Computed values

[r2SCAN] Hf6Ta2C5N3 in Pm: lattice constant a = 5.596 Å, lattice constant b = 3.224 Å, lattice constant c = 10.67 Å
[PET-MAD-S 1.6 (machine-learned potential)] SrZn2AlSi(100) surface in I4mm, No. 107, 6.4 Å film: surface energy = 0.99 J/m²
[MACE-MPA-0 (machine-learned potential)] Na2Pb2S3 in C2/m (remark: without LO-TO splitting): top optical phonon = 243 cm⁻¹
[r2SCAN] Nb4Ru5Zn(101) surface in P4/mmm, No. 123, 12.3 Å film: surface energy = 2.58 J/m²
[PBEsol] SrAgIn(10-10) surface in P-62m, No. 189, 20.2 Å film: surface energy = 0.76 J/m²
[r2SCAN] ScCo2ZnGe2 in P-3m1: lattice constant a = 3.973 Å, lattice constant c = 6.268 Å, density = 7.237 g/cm³, mean distance to the nearest neighbour = 2.463 Å, shortest distance between two atoms = 2.377 Å
[HSE06] Ga2GeTe(110) surface in I-42d, No. 122, 8.4 Å film: electron affinity = 3.81 eV
[MN15-L] Hf3Zr3GeSi2 in P-62m, No. 189: density of states within about 0.4 eV of the Fermi level = 0.621 states/eV per atom
[HSE06] SrAu4ZnIn in I-4m2, No. 119: density of states within about 0.2 eV of the Fermi level = 0.330 states/eV per atom
[r2SCAN+SOC] In4AlN3P2 in R3m, No. 160, C_N defect (next to 4 In), 11.1% C: density of states within about 0.4 eV of the Fermi level = 0.092 states/eV per atom
[vdW-DF3-opt2] La2ScZn3Ga4 in C222, No. 21, Au_Zn defect (4-fold site), 1 in 9: density of states within about 0.4 eV of the Fermi level = 0.476 states/eV per atom
[PBEsol] YFeGe2 in R-3m, No. 166 (remark: not the ground state): lowest optical phonon at the zone centre (negative if imaginary) = 164.0 cm⁻¹
[MN12-L] silver (Ag) in Im-3m, No. 229 (remark: doubtful): extinction coefficient at 589 nm = 2.912
[PBEsol+DMFT] WMo3Se3Te5 in P1, No. 1, neutral V_Se defect (site 3 of 3), 24-atom cell: largest lasting moment of a d shell in the paramagnet = 0.066 μB, largest instantaneous moment of a d shell = 1.804 μB
[HSE06+D3(BJ)] MgBi2F12 in P-1, No. 2: theoretical widest gap near the Fermi level = 5.519 eV, theoretical gap between filled and empty levels = 4.620 eV
[PET-OMat-S (machine-learned potential)] NbMo4 in I4/m, No. 87: volume = 16.2 Å³ per atom
[r2SCAN+SOC] Ba2CaF6 in Immm, (010) surface, 8.9 Å film: ionization potential = 6.70 eV
[HSE06] Cs2MgSnTe4 in I-42m, No. 121, Rb_Cs defect, 1 in 8: substitution energy = 0.09 eV
[r2SCAN+SOC] Cu2InAlTe4 in I-42m, (100) surface, 9.1 Å film (remark: doubtful: it includes the strain energy of another functional's geometry): surface energy = 0.57 J/m²
[r2SCAN] UNi2Ge2 in I4/mmm, No. 139, Nb_U defect, 1 in 6: density of states within about 0.4 eV of the Fermi level = 0.821 states/eV per atom, spin polarisation near the Fermi level = 4.88 %, net spin moment of the cell = 2.927 μB, largest spin moment on one atom = 2.224 μB
[TPSS] Pb2CdS3(100) surface in Immm, No. 71, 6.0 Å film (remark: doubtful: it includes the strain energy of another functional's geometry): surface energy = 0.66 J/m²
[PET-OMat-S (machine-learned potential)] Pt5Ga3 in Pbam, No. 55: volume = 15.3 Å³ per atom [expt.: Pt5Ga3 (Cmmm): volume 14.74 Å³/atom (diffraction)]
[OFR2] Y3AuZn2 in P4/mmm: volume = 22.1 Å³ per atom
[r2SCAN+rVV10] PtAu4 in I4/m, No. 87, neutral Au_Pt defect, 30-atom cell, Pt-rich: defect formation energy = -0.16 eV
[PBEsol+SOC] YbFeGe in C2/m, No. 12 (remark: 4f moments left out): density of states within about 0.2 eV of the Fermi level = 0.822 states/eV per atom, largest spin moment on one atom = 1.208 μB, largest orbital moment on one atom, in size = 0.033 μB
[HSE03] MnIr8 in I4/mmm, No. 139, neutral N_i defect, 27-atom cell: density of states within about 0.4 eV of the Fermi level = 0.651 states/eV per atom, spin polarisation near the Fermi level = 15.25 %, net spin moment of the cell = 3.051 μB, largest spin moment on one atom = 3.817 μB
[PBEsol] gallium niobate (GaNbO4) in C2/m, No. 12: mean electron mass = 1.73 electron masses
[HSE06] ZrRhZnIn in F-43m: theoretical band gap = 0.00 eV
[LDA] Ca2NiN2 in I4/mmm, In substituting for Ni, 1 in 6 (remark: doubtful): net spin moment of the cell = 1.096 μB
[HSE06] FeRh3Al2(101) surface in P4/mmm, No. 123, 8.4 Å film: net moment = 0.77 μB per atom
[SOGGA] Sn2PbGe2STe4 in P1: onset of strong absorption (10 per μm) = 0.978 eV, reflectance at 589 nm = 63.24 %, refractive index at 589 nm = 4.174, extinction coefficient at 589 nm = 4.319, refractive index at 193 nm = 1.135, extinction coefficient at 193 nm = 1.839
[r2SCAN+D3(BJ)] Hf3Zr2S5Se5 in Cm, No. 8, isolated sheet, 2 layers: cleavage energy = 0.35 J/m²